trigonal Cs$_2$PtC$_2$ [P-3m1]; PBEsol; mean atomic volume 28.2 Å^3/atom; vs experiment: volume = 28.71 Å³/atom (diffraction)
Co2GeSi [P21], neutral Si vacancy (next to 7 Co, 5 Ge and 1 Si), 32-atom cell, from the pure elements; PBEsol; defect formation enthalpy ΔH$_f$ 2.63 eV
monoclinic Sn$_3$GeO$_4$ [P2$_1$], sheet, 2L; rev-vdW-DF2 (remark: doubtful); E$_{vac}$ − E$_{CBM}$ 3.02 eV
monoclinic ScGeSbTe$_4$ [Cm]; rev-vdW-DF2; a 7.249 angstrom; b 4.183 angstrom; cell length c 14.03 angstrom; theoretical density 5.939 g cm⁻³; average nearest-neighbor distance 2.913 angstrom; avg. distance from Te to its 3 NNs 2.921 angstrom
hexagonal In$_2$GaAlO$_6$ [P-6m2], neutral O-site vacancy ($\mathrm{V_{O}}$) (next to 1 Ga and 3 In), supercell size: 30 atoms, reference: pure elements; MACE-MPA-0 (machine-learned potential); defect formation enthalpy ΔH$_f$ 4.79 eV
orthorhombic Mn$_2$FeGe [Ama2]; PBEsol; a 4.102 angstrom; b 8.794 angstrom; cell length c 5.065 angstrom; theoretical density 8.666 g cm⁻³; average nearest-neighbor distance 2.466 angstrom; shortest interatomic distance d$_{min}$ 2.442 angstrom
tetragonal HfNi$_2$Si$_2$ [I4/mmm], Sb replacing Si ($\mathrm{Sb_{Si}}$), 1 out of 10; PBE (remark: doubtful: it includes the strain energy of another functional's geometry); ΔE$_{sub}$ 2.22 eV
YSc2N3 [C2/m], neutral Sc vacancy (site 1 of 2), 24-atom cell; mBJ; calculated maximum gap around the Fermi energy 0.282 eV; calculated energy of the lowest unoccupied state relative to the highest occupied state 0.000 eV
Si5C4Ge [Cm], neutral Si vacancy (site 5 of 5), 30-atom cell; LDA; DOS within ~0.4 eV of E$_F$ 0.016 states/eV per atom
CaMnSi [P4/nmm], Al substituting for Si, 12.5% Al; LDA; DOS within ~0.4 eV of E$_F$ 0.812 states/eV per atom; DOS spin polarization near E$_F$ -17.21 %; total spin magnetic moment of the cell 14.08 μB; largest local magnetic moment (spin contribution) 1.938 μB
tetragonal Al$_2$SbAs [P-4m2]; r2SCAN+D3(BJ); mean atomic volume 25.7 Å^3/atom
tetragonal Pt$_5$Rh$_3$ [I4/mmm], neutral O interstitial ($\mathrm{O_{i}}$), Pt-rich limit, 32-atom supercell; PBEsol; defect formation enthalpy ΔH$_f$ 1.41 eV